Simulation summary

Q: What does RPA@r2SCAN give for tetragonal HfSnO4 (I-4m2)?
A: The formation energy per atom is -2.77 eV per atom.

Task: estimate the DFT-PBEsol result for Cr3Si (Fm-3m).
Answer: formation energy per atom -0.19 eV per atom
Measurements on Cr3Si (Pm-3n) find a formation enthalpy of -33 kcal/mol (298 K).

Task: estimate the rVV10 result for rhombohedral BiGa3Te6 (R3m).
Answer: formation energy per atom -0.15 eV per atom

Task: estimate the PET-MAD-S 1.6+D3(BJ) (machine-learned potential) result for monoclinic MgZn3STe3 (Pm).
Answer: formation energy per atom -0.76 eV per atom

Q: What does DFT (LDA) give for orthorhombic Au4PdSn3 (Pmm2) (remark: doubtful: it relaxed to a cell whose proportions differ from the given one's by over 8%)?
A: The formation energy per atom is -0.01 eV per atom.

Q: What does DFT-r2SCAN give for cubic FrCs3At4 (Im-3m)?
A: The formation energy per atom is -1.81 eV per atom.

Task: estimate the HSE06+D3(BJ) result for triclinic phosphorus trichloride (PCl3) (P-1).
Answer: formation energy per atom -0.81 eV per atom

Q: What does DFT-PBEsol give for CaLa2ZrO6 (R-3)?
A: The formation energy per atom is -3.40 eV per atom.

Task: estimate the r2SCAN+D3(BJ)-ATM result for Lu3ScSe3O4 (Amm2) (remark: doubtful: it includes the strain energy of another functional's geometry).
Answer: formation energy per atom -3.05 eV per atom

Q: What does PET-OMat-S (machine-learned potential) give for tetragonal Ni2CuAl (I4/mmm)?
A: The formation energy per atom is -0.40 eV per atom.
Experiment gives Ni2CuAl (alloy, Pm-3m) a formation enthalpy of -155.6 kJ/mol (high-temperature direct reaction calorimetry).

Q: What does DFT-PBEsol give for monoclinic Zr4Pt4PbGeSn2 (Cm)?
A: The formation energy per atom is -0.97 eV per atom.

Q: What does r2SCAN+rVV10 give for trigonal Hf2Sn3S10 (P-3m1) (remark: doubtful: it includes the strain energy of another functional's geometry)?
A: The formation energy per atom is -1.10 eV per atom.